{"compound": "tetragonal SnNbBa2O6", "space_group": "#123", "method": "PBE", "lattice constant a [Å]": 4.202, "lattice constant c [Å]": 8.478}
{"compound": "tetragonal Ni2FeMn", "space_group": "#123", "method": "PBE", "lattice constant a [Å]": 2.627, "lattice constant c [Å]": 6.866}
{"compound": "Hf2Si", "system": "(101) film, about 10 Å thick", "method": "LDA", "lattice constant a [Å]": 6.457, "lattice constant b [Å]": 8.234, "mean distance to the nearest neighbour [Å]": 2.671, "height between the outermost atoms [Å]": 8.470}
{"compound": "tetragonal SiC", "space_group": "#119", "system": "B at the Si position (B_Si), under +1% of biaxial strain in the (001) plane, 12.5% B", "method": "PBE", "lattice constant a [Å]": 3.133, "lattice constant c [Å]": 4.236, "mean distance from the doped site to its 4 nearest neighbours [Å]": 1.788, "change in volume per atom [%]": -2.777}
{"compound": "Hf3TaNb2C6", "space_group": "P-3m1", "method": "PBE", "lattice constant a [Å]": 3.220, "lattice constant c [Å]": 15.84}
{"compound": "monoclinic InSc2Y3N6", "space_group": "#8", "method": "PBEsol", "lattice constant a [Å]": 17.14, "lattice constant b [Å]": 3.332, "lattice constant c [Å]": 5.789, "density [g/cm³]": 5.920, "mean distance to the nearest neighbour [Å]": 2.304, "β of the conventional cell [°]": 109.5}
{"compound": "monoclinic GaAl2InSc4N8", "space_group": "#10", "system": "Si at the Al position (Si_Al), 1 in 4", "method": "PBEsol", "lattice constant a [Å]": 5.407, "lattice constant b [Å]": 3.075, "lattice constant c [Å]": 10.29, "change in volume per atom [%]": 0.544}
{"compound": "hexagonal ZrS2", "space_group": "#186", "method": "PBE+D3(BJ)", "lattice constant a [Å]": 3.639, "lattice constant c [Å]": 11.58, "density [g/cm³]": 3.885, "mean distance to the nearest neighbour [Å]": 2.557, "mean spacing of the layers [Å]": 5.789, "expt.": "ZrS2 (C6 (CdI2 type), P-3m1): density = 3.87 g/cm³ (298 K)"}
{"compound": "BiSbSeTe2", "system": "Sn at the Bi position (Sn_Bi) in a sheet, 1 in 4", "method": "PBEsol", "lattice constant a [Å]": 4.195, "lattice constant b [Å]": 7.287, "height between the outermost atoms [Å]": 7.095, "mean distance from the doped site to its 6 nearest neighbours [Å]": 2.967, "change in area per atom [%]": -0.531}
{"compound": "trigonal Ge6SiC", "space_group": "#156", "method": "PBE", "lattice constant a [Å]": 3.857, "lattice constant c [Å]": 12.70, "density [g/cm³]": 4.828, "mean distance to the nearest neighbour [Å]": 2.289, "shortest distance between two atoms [Å]": 1.999}
{"compound": "rhombohedral PtZnF6", "space_group": "#148", "method": "PBEsol", "lattice constant a [Å]": 5.002, "lattice constant c [Å]": 13.74, "expt.": "a = 4.98, c = 13.83 Å (LiSbF6 type, powder)"}
{"compound": "trigonal Al2In4PSb5", "space_group": "#156", "method": "PBEsol", "lattice constant a [Å]": 4.430, "lattice constant c [Å]": 21.99}
{"compound": "hexagonal IrScAs", "space_group": "#189", "method": "r²SCAN", "lattice constant a [Å]": 6.510, "lattice constant c [Å]": 4.023}
{"compound": "HfZrN2", "space_group": "C2/m", "system": "O substituting for N (next to 2 Hf and 4 Zr), 6.25% O", "method": "PBE", "lattice constant a [Å]": 10.71, "lattice constant b [Å]": 3.222, "lattice constant c [Å]": 5.617, "mean distance from the doped site to its 6 nearest neighbours [Å]": 2.366, "change in volume per atom [%]": 0.178}
{"compound": "tetragonal Ag2O", "space_group": "#134", "system": "under -0.8% of biaxial strain in the (001) plane", "method": "PBEsol", "lattice constant a [Å]": 4.666, "lattice constant c [Å]": 4.779}
{"compound": "AlH3", "space_group": "Pnnm", "method": "PBEsol", "lattice constant a [Å]": 5.420, "lattice constant b [Å]": 7.348, "lattice constant c [Å]": 5.746, "expt.": "a = 5.381, b = 7.356, c = 5.775 Å (293 K, diffraction, on the paper's own axes)"}
{"compound": "rhombohedral Ga2PAs", "space_group": "#160", "method": "PBE", "lattice constant a [Å]": 3.978, "lattice constant c [Å]": 38.97}
{"compound": "rhombohedral Bi", "space_group": "#166", "method": "r²SCAN", "lattice constant a [Å]": 4.534, "lattice constant c [Å]": 12.37, "density [g/cm³]": 9.454, "mean distance to the nearest neighbour [Å]": 3.073, "shortest distance between two atoms [Å]": 3.073, "expt.": "a = 4.546, c = 11.862 Å (trigonal), density = 9.8 g/cm³ (A7, 293 K)"}
{"compound": "MoSTe", "space_group": "R3m", "method": "PBE+D3(BJ)", "lattice constant a [Å]": 3.324, "lattice constant c [Å]": 18.94, "density [g/cm³]": 7.027, "mean distance to the nearest neighbour [Å]": 2.515, "mean spacing of the layers [Å]": 6.313}
{"compound": "monoclinic SnSiO4", "space_group": "#4", "method": "PBEsol", "lattice constant a [Å]": 5.329, "lattice constant b [Å]": 4.237, "lattice constant c [Å]": 7.807}
{"compound": "cubic AlRu2Mo", "space_group": "#225", "method": "PBEsol", "lattice constant a [Å]": 6.057, "density [g/cm³]": 9.714, "mean distance to the nearest neighbour [Å]": 2.623, "shortest distance between two atoms [Å]": 2.623}
{"compound": "trigonal SnSi4C5", "space_group": "#156", "system": "B at the C position (B_C) (site 3 of 5), 1 in 20", "method": "LDA", "lattice constant a [Å]": 3.166, "lattice constant c [Å]": 13.08, "mean distance from the doped site to its 4 nearest neighbours [Å]": 1.951, "change in volume per atom [%]": 0.985}
{"compound": "hexagonal Ge3Hf3N8", "space_group": "#174", "system": "Bi at the Ge position (Bi_Ge), 1 in 6", "method": "PBE", "lattice constant a [Å]": 8.606, "lattice constant c [Å]": 3.369, "mean distance from the doped site to its 4 nearest neighbours [Å]": 2.202, "change in volume per atom [%]": 4.127}
{"compound": "TiZrCN", "space_group": "P4/mmm", "system": "Nb substituting for Ti, 1 in 8", "method": "r²SCAN", "lattice constant a [Å]": 3.210, "lattice constant c [Å]": 4.441, "mean distance from the doped site to its 6 nearest neighbours [Å]": 2.280, "change in volume per atom [%]": 0.428}